DFT results

According to r2SCAN, TaW4 (space group R-3m) has a lattice parameter along the a axis of 4.512 angstrom, a c-axis lattice parameter of 13.82 angstrom, a volumetric mass density of 18.73 g/cm³, a mean nearest-neighbour (NN) spacing of 2.746 angstrom, a d_min(Ta–first shell) of 2.769 angstrom and a distance from tantalum to the furthest atom in its first coordination sphere of 2.791 angstrom.
At the MACE-MPA-0 (machine-learned potential) level, CsLiMgS2 (space group C2/m) shows a min. optical phonon freq. at Γ (imag. as negative) of 40.46 1/cm.
According to PET-OMAD-S (machine-learned potential), Hf3Pd3CuAu2In3 (space group Imm2) has a mean atomic volume of 17 A^3/atom.
At the rMGGAC level, Na2LiAsSe4 (space group I-4) shows a directional harmonic mean hole mass ⟨1/mh*⟩⁻¹ of 1.080 m0.
According to PET-OMat-S (machine-learned potential), VRuSi (space group I4mm) has an E_f of -0.5 eV per atom.
In the lab, unstrained GaSe0.5S0.5 (alloy, layered hexagonal, P63/mmc) shows a highest zone-centre phonon of 340 cm⁻¹ (Raman spectroscopy). At the r2SCAN+D3(BJ) level, Ga2SeS (space group R3m) (+0.5% uniaxial strain parallel to [1-100]) (remark: without LO-TO splitting) shows a maximum zone-center phonon frequency (no LO-TO splitting) of 348 1/cm.
According to HSE06, RuGe2 (space group C2/m) (+1% strain along [100], no Poisson relaxation) has an E_strained − E_unstrained of 1.771 meV per atom and a uniaxial tensile stress (negative in compression) of 3.652 GPa.
At the r2SCAN level, Ti2NbNi (space group Cmmm) shows an average DOS within approximately ±0.4 eV of the Fermi level of 1.103 states/eV per atom and a highest phonon frequency at q = 0 for the cell used in the calculation of 272.6 1/cm.
At the HSE06 level, Nb8Al (space group Fmmm) shows a mean atomic volume of 18 A^3/atom.
At the PET-OMat-S (machine-learned potential) level, CrCo5 (space group Cmmm) shows a bulk modulus B of 139 GPa.
At the SevenNet-0 (machine-learned potential) level, Ta5Cr (space group P-3m1) shows a mean atomic volume of 17 A^3/atom.
According to GFN1-xTB (tight binding), InGa3N3As (space group Cm) (+3% biaxial strain in (010), no Poisson relaxation) has an E_strained − E_unstrained of 15.84 meV per atom and a mean in-plane normal stress in the tension-positive convention of 4.960 GPa.
According to r2SCAN+D3(BJ), Cu8Ge (space group I4/mmm) has an E_f of 0.0 eV per atom.
According to LDA, Cs3SbS3 (space group R3m) has a theoretical Eg of 2.3 eV.
According to AM05, WMoPt2Al4 (space group Pmmm) has a theoretical Eg of 0.0 eV.
At the r2SCAN+D3(BJ) level, KNa2VO4 (space group I-42m) (under 2.5 GPa pressure) shows a theoretical Eg of 4.3 eV.
At the HSEsol level, La3Au3BiSbPH3 (space group R3) shows a theoretical Eg of 0.6 eV.
When unstrained PdNiF6 (LiSbF6 type, R-3) is measured, the saturation moment per atom is 0.177 μB (4.2 K, magnetization vs 1/H). At the MN15-L level, PdNiF6 (space group R-3) (sheared by +2.25% between the [0001] and [11-20] axes) shows a magnetization M of 0.2 μB per atom.
According to HSE06+D3(BJ), CuAgSe4O10 (space group P-1) has a directional harmonic mean hole mass ⟨1/mh*⟩⁻¹ of 2.679 m0 and a maximum local spin moment of 0.736 Bohr magnetons.
At the HSE06 level, cadmium cyanamide (CdCN2) (space group R-3m) (sheared by +4.5% between the [0001] and [11-20] axes) (remark: without LO-TO splitting) shows a maximum zone-center phonon frequency (no LO-TO splitting) of 2087 1/cm.
According to PBEsol, WAl (space group P4/nmm) has a bulk modulus B of 196 GPa.
At the PBEsol level, Mg3Pt2Ag (space group P4/mmm) shows a mean atomic volume of 16 A^3/atom.
At the HISS+SOC level, HfTiV4 (space group F-43m) shows an average DOS within approximately ±0.2 eV of the Fermi level of 1.648 states/eV per atom.
At the HSE06 level, Hf3Ru2Ni (space group P4/mmm) (remark: doubtful: it includes the strain energy of another functional's geometry) shows an E_f of -0.7 eV per atom.
At the PBEsol level, RbZnP (space group P4/nmm) shows a mean atomic volume of 24 A^3/atom.
According to rVV10, PtTeCl2 (space group P-1) has an E_f of -0.6 eV per atom.
According to r2SCAN, Hf2GeTiO8 (space group Cmm2) (remark: without LO-TO splitting) has a maximum zone-center phonon frequency (no LO-TO splitting) of 817 1/cm.
At the HSE06 level, magnesium metasilicate (MgSiO3) (space group Ibam) (sheared by +2.25% between the [001] and [010] axes) shows a min. optical phonon freq. at Γ (imag. as negative) of 28.00 1/cm.
At the r2SCAN level, Ti2AlC (space group R-3m) shows a mean atomic volume of 14 A^3/atom.
According to r2SCAN+D3(BJ), GaSeI (space group C2/m) has a theoretical Eg of 1.4 eV.
At the CHGNet 0.3.0+D3(BJ) (machine-learned potential) level, CdMgS2 (space group Pmn21) (+1.2% uniaxial strain parallel to [001]) shows a mean atomic volume of 24 A^3/atom.
At the WC level, MgHf3N4 (space group Pm-3m) shows an average DOS within approximately ±0.2 eV of the Fermi level of 0.150 states/eV per atom.